First-principles data

## MnNiS₄, freestanding sheet
r²SCAN results
maximum spin magnetic moment on a single atom: 3.042 μB

## EuAgSeF, (101) slab, ~11 Å thick, outermost Se replaced by S
HSE results
maximum spin magnetic moment on a single atom: 6.872 μB

## NaUO3 in Pnma
PBEsol+U results
maximum spin magnetic moment on a single atom: 0.859 μB
observed: ordered moment 0.2 μB (for U, roughly, at a low temperature, by neutron diffraction, on a powder)

## BaMgLaRuO6 in I-4
GGA-PBEsol results
remark: not the ground state
maximum spin magnetic moment on a single atom: 1.599 μB

## KH₄F₅ in I4₁/a, Se substituting for F (3-fold site), 1 in every 20 substituted
GGA-PBEsol results
remark: doubtful: the result may have an error that comes from the set-up or the analysis
maximum spin magnetic moment on a single atom: 0.146 μB

## K₂OsBr₆ (dipotassium hexabromoosmate) in C2/m, (001) surface plane, film 17.8 angstroms in thickness
HSE12 results
maximum spin magnetic moment on a single atom: 1.517 μB

## Zn₂In₃MnS₈ in R-3m
HSE results
maximum spin magnetic moment on a single atom: 4.193 μB

## CsNiF₃ (caesium nickel fluoride) in R3m
GGA-PBEsol results
maximum spin magnetic moment on a single atom: 1.643 μB
observed: CsNiF3 (P63/mmc): ordered moment 2.26 μB (for Ni, neutron diffraction)